Simulation summary

[vdW-DF3-opt1] rock-salt barium selenide (Fm-3m): atomic volume = 35.4 Å^3/atom [experiment: volume = 35.94 Å³/atom (diffraction)]
[PET-OMAD-S (machine-learned potential)] Al3 As3 B1 Sb1 (P3m1): atomic volume = 21.9 Å^3/atom
[DFT (r2SCAN)] BaSbAs (Cmmm), at 4.5 GPa: atomic volume = 29.6 Å^3/atom
[TM] Cd1 Nb1 Ni1 (F-43m): atomic volume = 17.4 Å^3/atom
[DFT-PBEsol] GaPS2Se2 (P1): atomic volume = 23.8 Å^3/atom
[r2SCAN+D3(BJ)] AlGa3Se4F4 (P3m1): atomic volume = 21.3 Å^3/atom
[vdW-DF-cx] Au2 Ga2 Mg1 Sr1 (P-3m1): atomic volume = 21.4 Å^3/atom
[OFR2] Ag1 Au4 In1 (C2/m): atomic volume = 17.7 Å^3/atom
[DFT-PBEsol] Ag3 Cu1 (Pmm2): atomic volume = 15.5 Å^3/atom
[DFT-PBEsol] Ge1 Si7 (P3m1): atomic volume = 20.3 Å^3/atom
[DFT-PBEsol] Cs2 F6 Na1 Rh1 (Fm-3m): atomic volume = 16.4 Å^3/atom
[TPSSh] Tl2CaGeS4 (I-42m): atomic volume = 25.4 Å^3/atom
[PET-OMat-S+D3(BJ) (machine-learned potential)] CsMgP (P4/nmm): atomic volume = 28.1 Å^3/atom
[PBE0] Hg6 S2 Se5 Zn1 (R3m): atomic volume = 27.4 Å^3/atom
[DFT (r2SCAN)] Nb1 Ni1 Pt1 (C2/c), +1.5% biaxial strain in the (001) plane: atomic volume = 14.7 Å^3/atom
[vdW-DF] Zr4SnC2Se (P-6m2): atomic volume = 18.1 Å^3/atom
[PBEsol+D3(BJ)] B1 F1 S1 (Amm2): atomic volume = 16.7 Å^3/atom
[Stillinger-Weber (force field)] Cd4 S6 Se1 Zn3 (R3m), -1% biaxial strain in the (0001) plane: atomic volume = 22.6 Å^3/atom
[DFT-PBEsol] dolomite-type BaB2SnO6: atomic volume = 12.8 Å^3/atom
[r2SCAN+SOC] Cu5Ag (F-43m): atomic volume = 12.8 Å^3/atom
[PET-OMAD-S (machine-learned potential)] Cd4 Mg1 S1 Se4 (Imm2): atomic volume = 27.0 Å^3/atom
[DFT (LDA)] Ge1 Si5 Sn2 (P-42m): atomic volume = 23.4 Å^3/atom
[DFT (LDA)] N8 Si5 Sn1 (Pm): atomic volume = 11.1 Å^3/atom
[HSE12] BaSrCrTaO6 (F-43m) (remark: not the ground state): atomic volume = 12.6 Å^3/atom
[DFT (LDA)] S3 Se2 Te1 Ti3 (P3m1): atomic volume = 19.8 Å^3/atom
[DFT-PBEsol] Au1 In1 Y1 Zn1 (F-43m): atomic volume = 19.8 Å^3/atom
[WC] Be1 Te4 Zn3 (I-42m), -2% biaxial strain in the (001) plane: atomic volume = 25.7 Å^3/atom
[DFT (r2SCAN)] Ni1 Pd5 Ti2 (I4/mmm): atomic volume = 14.2 Å^3/atom
[AM05] As1 In2 P1 (P3m1): atomic volume = 26.9 Å^3/atom
[PET-OMat-S (machine-learned potential)] Mg4TeSe3 (Pm-3m): atomic volume = 22.5 Å^3/atom
[hybrid DFT (HSE06)] Cu1 Pd2 Pt3 (P-3m1): atomic volume = 14.6 Å^3/atom
[rVV10] Cl6 Mo1 (P-31m), at 2 GPa: atomic volume = 22.6 Å^3/atom